With DFT-r2SCAN, we obtain for Ca$_7$GaIr$_{16}$O$_{48}$ [Cm] a shear modulus of 45 GPa and a Young's modulus of 117 GPa. Calculations on defect chalcopyrite magnesium gallium selenide with HSE06 with spin-orbit coupling yield a band gap with spin-orbit coupling in HSE06 of 2.83 eV, a spin splitting at the valence edge in HSE06 of 27 meV, a linear coefficient of the valence edge's spin splitting in HSE06 of 0.25 eV Å, a share of Rashba's pattern in the valence edge's spins in HSE06 of 0.00 %, a share of the valence edge's spins on one axis in HSE06 of 51 % and an overall share of the valence edge's spins on one axis in HSE06 of 51 %. When it is measured, the band gap is 2.96 eV (defect chalcopyrite-like, tetragonal, powder, 300 K, UV-Vis-NIR diffuse reflectance). With rev-vdW-DF2, we obtain for Li$_2$SrZn [R3m] a volume of 25.8 Å³ per atom. Calculations on the (11$\bar{2}$0) surface of CaPd$_2$Au$_3$ [P6/mmm] with DFT-r2SCAN yield a surface energy of 1.08 J/m². Calculations on Bi$_5$CuS$_8$ [C2] with DFT-HSE06 yield a calculated band gap of 0.75 eV. Calculations on the (221) surface of Lu$_2$Ir$_3$B$_6$ [Cmmm] with DFT-r2SCAN yield a work function of 4.46 eV. Calculations on the (201) surface of Hf4C3O [Cmmm] (slab: large) with DFT-r2SCAN yield an adsorption energy of C by r2SCAN of 2.78 eV, an adsorption energy of F by r2SCAN of -2.40 eV and an adsorption energy of C less that of F by r2SCAN of 5.18 eV. With DFT-r2SCAN, we obtain for cerium sesquitelluride [Pnma] a formation energy of -1.77 eV per atom. With r2SCAN+U, we obtain for Sr$_{16}$ZnCo$_7$Nb$_8$O$_{48}$ [Fm$\bar{3}$m] a largest atomic moment of 1.00 μB, a magnetisation of 0.01 T and a lead of parallel spins over the best other order of 1 meV per magnetic atom. With DFT-r2SCAN, we obtain for CoPd$_2$Te$_2$ [Ibam] a calculated band gap of 0.00 eV. With DFT-HSE06, we obtain for a neutral vacancy on the oxygen sublattice (V$_{\mathrm{O}}$) in ordered Mg$_{0.5}$Zn$_{0.5}$O [P3m1] a change of the net moment by a vacancy of 0.00 μB. Calculations on Ge3F8 [P21/c] with r2SCAN+rVV10 yield a volume of 13.0 Å³ per atom.